Ti5Zn2Al (I4/mmm) by DFT (r2SCAN) -> lattice parameter a 3.996 Å, unit-cell edge length c 15.92 Å, density 5.188 g cm⁻³, mean nearest-neighbour distance 2.796 Å, minimum interatomic distance 2.786 Å
Pt4 S1 Se4 Te3 (#8) by r2SCAN+rVV10 -> lattice parameter a 22.54 Å, cell length b 3.824 Å, unit-cell edge length c 6.588 Å
Ca1 Mn4 Si4 Zr1 (#123), substitutional Hf on the Zr site, 1 out of 4 by DFT (r2SCAN) -> lattice parameter a 3.816 Å, unit-cell edge length c 10.51 Å, average distance from the dopant site to its 16 nearest neighbors 3.060 Å, volumetric strain based on volume per atom -0.260 %
Cu1 Ge2 Pt3 Sc3 (#157) by DFT (r2SCAN) -> lattice parameter a 6.595 Å, unit-cell edge length c 3.971 Å
rocksalt silver chloride (#225) by DFT (r2SCAN) -> lattice parameter a 5.541 Å, density 5.596 g cm⁻³, mean nearest-neighbour distance 2.770 Å, minimum interatomic distance 2.770 Å; vs observed: a = 5.549 Å (298 K), density = 5.56 g/cm³ (face centered cubic)
WAs2 (tungsten diarsenide) (#12), substitutional Hf on the W site, 1 out of 12 by DFT (r2SCAN) -> lattice parameter a 9.132 Å, cell length b 3.370 Å, unit-cell edge length c 7.716 Å, average distance from the dopant site to its 11 nearest neighbors 2.862 Å, volumetric strain based on volume per atom 1.260 %
BeBr2 (Ibam), Se substituting for Br, 12.5% Se by r2SCAN+D3(BJ) -> lattice parameter a 5.293 Å, cell length b 10.67 Å, unit-cell edge length c 5.504 Å, average distance from the dopant site to its 2 nearest neighbors 2.200 Å, volumetric strain based on volume per atom -1.927 %
Ga2 Se2 Te1 (#109), substitutional Sn on the Ga site, 1 out of 16 by DFT (r2SCAN) -> lattice parameter a 7.378 Å, unit-cell edge length c 10.87 Å, average distance from the dopant site to its 4 nearest neighbors 2.789 Å, volumetric strain based on volume per atom 1.328 %
MnNi5Se8 (I-4m2), Cu substituting for Ni (6-fold site), 1 in 10 by DFT (PBEsol) -> lattice parameter a 6.984 Å, unit-cell edge length c 9.874 Å, average distance from the dopant site to its 6 nearest neighbors 2.456 Å, volumetric strain based on volume per atom 0.995 %
scheelite-type barium tungstate, substitutional Ga on the W site, 1 out of 8 by hybrid DFT (HSE06) -> lattice parameter a 5.663 Å, unit-cell edge length c 12.78 Å, average distance from the dopant site to its 4 nearest neighbors 1.839 Å, volumetric strain based on volume per atom 0.596 %
Co3 Ni1 Pt1 (#8) by DFT (r2SCAN) -> lattice parameter a 4.482 Å, cell length b 2.582 Å, unit-cell edge length c 10.42 Å, density 11.99 g cm⁻³, mean nearest-neighbour distance 2.480 Å, average distance between Pt and its 12 nearest neighbours 2.626 Å
As2 Sr4 Te1 (#227) by hybrid DFT (HSE06) -> lattice parameter a 13.26 Å
Fe1 Mn1 Ni4 Pd2 (#6) by DFT (PBEsol) -> lattice parameter a 7.254 Å, cell length b 3.625 Å, unit-cell edge length c 8.114 Å, conventional-cell β 116.5 deg
Ir1 Nb6 W1 (#38), substitutional Sn on the Nb site (site 1 of 4), 1 out of 24 by DFT (r2SCAN) -> lattice parameter a 4.592 Å, cell length b 6.485 Å, unit-cell edge length c 9.228 Å, average distance from the dopant site to its 8 nearest neighbors 2.873 Å, volumetric strain based on volume per atom 0.648 %
KTlSe3 (Cmc21), Sn substituting for Tl, 1 in 8 by DFT (r2SCAN) -> lattice parameter a 7.639 Å, cell length b 10.40 Å, unit-cell edge length c 7.557 Å, average distance from the dopant site to its 2 nearest neighbors 2.863 Å, volumetric strain based on volume per atom -0.948 %
Al3 Ga4 P3 Sb4 (#160), substitutional Si on the P site (site 3 of 3), doped with 8.33% silicon by DFT (r2SCAN) -> lattice parameter a 4.140 Å, unit-cell edge length c 71.57 Å, average distance from the dopant site to its 4 nearest neighbors 2.442 Å, volumetric strain based on volume per atom 0.163 %
HgZn2STe2 (P3m1), Ga substituting for Zn (next to 4 Te), 1 in 8 by DFT (r2SCAN) -> lattice parameter a 4.259 Å, unit-cell edge length c 10.65 Å, average distance from the dopant site to its 4 nearest neighbors 2.683 Å, volumetric strain based on volume per atom 0.391 %
Co1 Ir1 Ta1 (#194), substitutional Nb on the Ta site, doped with 25% niobium by DFT (r2SCAN) -> lattice parameter a 4.232 Å, unit-cell edge length c 5.336 Å, average distance from the dopant site to its 11 nearest neighbors 2.671 Å, volumetric strain based on volume per atom 0.075 %
Al1 In1 Sb2 (#6) by DFT (r2SCAN) -> lattice parameter a 7.782 Å, cell length b 4.504 Å, unit-cell edge length c 11.00 Å
Ba2Pd6AuB (R-3m) by DFT (r2SCAN) -> lattice parameter a 5.895 Å, unit-cell edge length c 19.97 Å
NbW5Mo2 (I4/mmm) by DFT (r2SCAN) -> lattice parameter a 6.355 Å, unit-cell edge length c 6.357 Å
Al3 Ni2 Pt1 (#123) by DFT (r2SCAN) -> lattice parameter a 2.903 Å, unit-cell edge length c 8.992 Å
Pd3 Sb4 U3 (#220) by DFT (PBEsol) -> lattice parameter a 9.586 Å; vs observed: a = 9.684 Å
Co3 Si1 (#140) by DFT (PBEsol) -> lattice parameter a 4.763 Å, unit-cell edge length c 7.244 Å, density 8.279 g cm⁻³, mean nearest-neighbour distance 2.294 Å, minimum interatomic distance 2.265 Å